{"formula": "GeSi4C4Sn", "sg": "P3m1, No. 156", "case": "biaxially strained by -1% in the (10-10) plane", "xc": "GFN1-xTB (tight binding)", "density of states within about 0.2 eV of the Fermi level [states/eV per atom]": 0.054, "energy relative to the unstrained cell [meV/atom]": 2.805, "mean in-plane stress, positive in tension [GPa]": -3.422}
{"formula": "cubic palladium disulfide", "xc": "PBE", "density of states within about 0.4 eV of the Fermi level [states/eV per atom]": 0.572}
{"formula": "cesium barium iodide (CsBaI3)", "sg": "Pm-3m, No. 221", "xc": "HSE06@PBE", "calculated band gap [eV]": 4.37}
{"formula": "indium aluminum nitride (InAl3N4)", "sg": "P3m1, No. 156", "case": "under 2 GPa pressure", "xc": "PBEsol", "hole mass (harmonic mean over directions) [m_e]": 0.715}
{"formula": "8H-silicon carbide", "case": "uniaxial strain ε = +0.75% along [11-20]", "xc": "Tersoff (force field)", "volume [Å³ per atom]": 10.4, "experiment": "unstrained SiC (8-layer polytype, P63mc): volume 10.34 Å³/atom (diffraction)"}
{"formula": "CoPtNi2Si4", "sg": "P21/m", "case": "+1.6% biaxial strain in the (001) plane", "xc": "revTPSS", "density of states within about 0.4 eV of the Fermi level [states/eV per atom]": 0.303}
{"formula": "hcp rhenium", "case": "biaxially strained by +1% in the (11-20) plane", "xc": "EAM (force field)", "energy relative to the unstrained cell [meV/atom]": 5.958, "mean in-plane stress, positive in tension [GPa]": 6.488}
{"formula": "scandium indium gallium oxide (Sc2InGaO6)", "sg": "P-3m1, No. 164", "case": "biaxially strained by +0.8% in the (0001) plane", "xc": "PBEsol", "volume [Å³ per atom]": 12.2}